crystal	symmetry	case	theory	remark	result	experimental value
ordered Sc0.5In0.5N	P4/mmm, No. 123	uniaxial strain ε = -3% along [110]	PBEsol	-	a-axis length 3.185 angstrom; length of lattice vector c 4.648 angstrom; ρ 6.620 g/cm^3; nearest-neighbor distance averaged over all atoms 2.208 angstrom; distance from indium to the closest atom in its first coordination shell 2.208 angstrom; maximum first-shell In–neighbour separation r_max 2.324 angstrom	-
CdBeSSe	P3m1, No. 156	-	PET-MAD-S 1.6+D3(BJ) (machine-learned potential)	-	formation energy -0.77 eV/atom	-
Na2ZnSnO4	C2221, No. 20	-	PBEsol	-	ρ 4.075 g/cm^3; nearest-neighbor distance averaged over all atoms 2.032 angstrom; a-axis length 7.980 angstrom; cell parameter along the b axis 8.058 angstrom; mean distance between the tin site and the 4 closest atoms 1.969 angstrom	-
La4TiCr2O12	R-3, No. 148	-	PBE+U	-	formation energy -3.28 eV/atom	-
Ti3MoSi3Ge	Pm, No. 6	ε_biax = -2% in the (001) plane	PBEsol	-	average DOS within approximately ±0.2 eV of the Fermi level 0.580 states/eV per atom; strain energy E_s 6.689 meV per atom; average in-plane stress (σ_xx + σ_yy)/2 (tensile > 0) -3.115 GPa	-
ordered Hg0.25Zn0.75S	P-4m2, No. 115	(001)-plane biaxial strain: +2.4%, cell clamped out of plane	HSE06@PBE	-	computed smallest valence-to-conduction band gap at the same k-point 2.118 eV	-
CuPt-ordered Ga0.5Al0.5As	-	uniaxial strain ε = +3.6% along [0001]	PET-OMAD-S (machine-learned potential)	-	volume per atom 23.3 Å³/atom	-
ordered Cd0.5Mg0.5S0.5Se0.5	P3m1, No. 156	uniaxial strain ε = +1.5% along [1-100]	PBE	-	a-axis length 4.250 angstrom; length of lattice vector c 13.65 angstrom; ρ 3.896 g/cm^3; nearest-neighbor distance averaged over all atoms 2.537 angstrom; distance from cadmium to the closest atom in its first coordination shell 2.572 angstrom; maximum first-shell Cd–neighbour separation r_max 2.675 angstrom	-
B2 FeSi	-	-	LAK	doubtful	average DOS within approximately ±0.2 eV of the Fermi level 0.090 states/eV per atom	-
Na3Cl2I	P-3m1, No. 164	ε_biax = +1.6% in the (0001) plane	PBEsol	-	computed band-gap energy 2.94 eV	-
NiAs-type MnSe	-	ε_biax = +1% in the (0001) plane	LDA	-	volume per atom 17.5 Å³/atom	unstrained MnSe (P63mc): volume 24.70 Å³/atom (diffraction)
NiPbC	F-43m	-	r2SCAN	-	formation energy 1.54 eV/atom	-
ordered InP0.5As0.5	R3m, No. 160	ε_biax = +1.5% in the (0001) plane	LDA	doubtful: the gap is so narrow that the bands may be crossed or inverted	computed band-gap energy 0.02 eV	-
In2SeS	R3m	-	PBEsol+D3	-	volume per atom 26.3 Å³/atom	-
cubic GaP	-	uniaxial strain ε = +1% along [110]	PW91	-	electron effective mass m* 0.32 m_e	GaP (F-43m): electron mass 0.25 m_e (n-type, cyclotron mass, B along [100], pulsed-field cyclotron resonance)
w-BN	-	uniaxial strain ε = -3% along [0001]	PBEsol+D3(BJ)	-	lowest optical phonon frequency at Γ (imaginary shown as negative) 468.2 cm-1; ⟨ε_∞⟩ 4.601	unstrained BN (phase not stated): electronic permittivity 4.5 (optical dielectric constant)
SrAgOF	P4/nmm	-	HSE06@PBE	-	computed smallest valence-to-conduction band gap at the same k-point 1.538 eV	-
HfTaNbZrO8	Cmm2	+2% uniaxial strain along [100]	PBE	-	volume per atom 12.7 Å³/atom	-
CoCuAl6	P-6m2, No. 187	-	LDA	-	average DOS within approximately ±0.2 eV of the Fermi level 0.386 states/eV per atom	-
ZnGeBr6	-	sheet	PBEsol	-	lowest optical phonon frequency at Γ (imaginary shown as negative) 59.43 cm-1	-
inverse perovskite La3InN	-	ε_biax = -1% in the (001) plane	r2SCAN	-	lowest optical phonon frequency at Γ (imaginary shown as negative) 81.49 cm-1	-
TiVGe	Pnma, No. 62	-	PBE	-	largest local spin magnetic moment μ_spin 0.000 μB	-
TiSTe	-	isolated sheet	PBEsol	-	average DOS within approximately ±0.2 eV of the Fermi level 0.441 states/eV per atom	-
Al2Ga4P3As3	P1	-1% uniaxial strain along [010]	PET-MAD-S 1.6+D3(BJ) (machine-learned potential)	-	strain energy E_s 0.758 meV per atom; stress along the uniaxial loading direction (positive for tension) -1.153 GPa	-
Li2MnCl4	Fmmm, No. 69	-	LDA	-	computed band-gap energy 1.99 eV	-
ordered Sn0.5Si0.125Ge0.375	Pm, No. 6	-	r2SCAN+rVV10	doubtful: it includes the strain energy of another functional's geometry	formation energy 0.05 eV/atom	-
YSc2InN4	Pmm2	+2% biaxial strain in the (001) plane, other dimensions held	PBEsol	-	harmonic mean of the directional hole effective masses 0.363 m_e; strain energy E_s 13.27 meV per atom; average in-plane stress (σ_xx + σ_yy)/2 (tensile > 0) 8.501 GPa	-
BaMgSTe	R3m, No. 160	-	SevenNet-l3i5+D3(BJ) (machine-learned potential)	without LO-TO splitting	top zone-centre optical mode 218 cm-1	-
IrPt4Al7	P2/m, No. 10	-	r2SCAN	-	average DOS within approximately ±0.4 eV of the Fermi level 0.288 states/eV per atom	-
Sr2ZrPbO6	P4/mmm, No. 123	-	PBE	-	formation energy -2.40 eV/atom	-
ZrNbC2	R-3m, No. 166	-	PBE	-	volume per atom 12.2 Å³/atom	-
CsCl-type YMg	-	-	PBE	-	volume per atom 28.1 Å³/atom	volume 27.20 Å³/atom (diffraction)